First-principles data

1. ordered ZnSe0.75S0.25 (space group #121), temperature: 300: r2SCAN+rVV10 κ_L,c(300 K) from DFT (r2SCAN) + phonon BTE 18.36 W/mK
2. CdIn2GeN4 (space group Pmn21), temperature: 300: r²SCAN κ_L,c(300 K) from DFT (r2SCAN) + phonon BTE 31.96 W/mK
3. InGeTe3 (space group P-31m): r2SCAN+rVV10 κ_L,c(300 K) from DFT (r2SCAN) + phonon BTE 0.76 W/mK, Λ_50 at 300 K (phonon BTE, r2SCAN) 35.6 nm, relative weight of four-phonon processes in the scattering of heat-conducting phonons at 300 K (r2SCAN Boltzmann transport) 7.0 %; vs experimental value: InGeTe3 (R-3): thermal conductivity = 1.083 W/(m K) (polycrystal, 300 K, less the electrons' part, total conductivity less the Wiedemann-Franz electronic part)
4. Cu2CdSiTeSe3 (space group #8), temperature: 300, grain: 1: r2SCAN+rVV10 κ_L,c(300 K) from DFT (r2SCAN) + phonon BTE 3.10 W/mK
5. AgZn2InS4 (space group #31), temperature: 300: r²SCAN κ_L,c(300 K) from DFT (r2SCAN) + phonon BTE 4.04 W/mK
6. AgIn2AsTe2 (space group #9), temperature: 300: r2SCAN+rVV10 κ_L,c(300 K) from DFT (r2SCAN) + phonon BTE 2.10 W/mK
7. Hg2ZnS3 (space group #9), temperature: 300: r2SCAN+rVV10 κ_L,c(300 K) from DFT (r2SCAN) + phonon BTE 0.68 W/mK
8. SrMg3SiN4 (space group #8), temperature: 300, grain: 20: r²SCAN κ_L,c(300 K) from DFT (r2SCAN) + phonon BTE 7.34 W/mK
9. Mg3CdS4 (space group Pmn21), temperature: 300, grain: 20: r²SCAN κ_L,c(300 K) from DFT (r2SCAN) + phonon BTE 9.44 W/mK
10. NaAgGa2O4 (space group #164), temperature: 300: r²SCAN κ_L,c(300 K) from DFT (r2SCAN) + phonon BTE 7.33 W/mK
11. AlGeTe3 (space group #148), temperature: 300: r2SCAN+rVV10 κ_L,c(300 K) from DFT (r2SCAN) + phonon BTE 1.13 W/mK
12. pyrochlore lanthanum hafnium oxide (space group #227), temperature: 300: r²SCAN κ_L,c(300 K) from DFT (r2SCAN) + phonon BTE 2.83 W/mK
13. gallium(III) phosphide (GaP), temperature: 300: r²SCAN κ_L,c(300 K) from DFT (r2SCAN) + phonon BTE 102.16 W/mK, lattice thermal conductivity enhancement on isotopic purification at 300 K (r2SCAN) 10.68 %; vs experimental value: thermal conductivity = 110 W/(m K) (300 K)
14. In2Te2S (space group #9), temperature: 300: r2SCAN+rVV10 κ_L,c(300 K) from DFT (r2SCAN) + phonon BTE 2.74 W/mK
15. CuCd2AlTe4 (space group #121), temperature: 300, grain: 50: r2SCAN+rVV10 κ_L,c(300 K) from DFT (r2SCAN) + phonon BTE 3.68 W/mK, κ_L/κ_L,bulk for 50 nm grains at 300 K (r2SCAN+vdW) 40.8 %
16. In2AlN3 (space group #8), temperature: 300: r²SCAN κ_L,c(300 K) from DFT (r2SCAN) + phonon BTE 42.29 W/mK